Simulation summary

## BaPbTi2O6 [Imm2], -0.5% biaxial strain in the (001) plane
DFT (PBE) results
atomic volume: 13.2 Å³/atom

## tetragonal perovskite BTO, -1% biaxial strain in the (100) plane
WC results
atomic volume: 12.6 Å³/atom
lab value: unstrained BaTiO3 (P4mm): volume = 12.86 Å³/atom (diffraction)

## Sr2HfSnO6 [P4/mmm], at 12 GPa
DFT-LDA results
atomic volume: 12.5 Å³/atom

## alpha-quartz silica [P3_221]
rigid-ion Morse (force field) results
atomic volume: 12.7 Å³/atom
lab value: volume = 12.55 Å³/atom (diffraction)